{"compound": "Al₂O₃ (alumina)", "space_group": "#160", "method": "r²SCAN", "remark": "without LO-TO splitting", "highest zone-center phonon frequency [cm-1]": 876, "experiment": "Al2O3 (corundum, R-3c): highest zone-centre phonon 751 cm⁻¹ (ceramic, Raman backscattering)"}
{"compound": "Zr2P2S", "space_group": "P63/mmc", "method": "PET-MAD-S 1.6 (machine-learned potential)", "remark": "doubtful: it relaxed to a cell whose proportions differ from the given one's by over 8%; without LO-TO splitting", "highest zone-center phonon frequency [cm-1]": 372}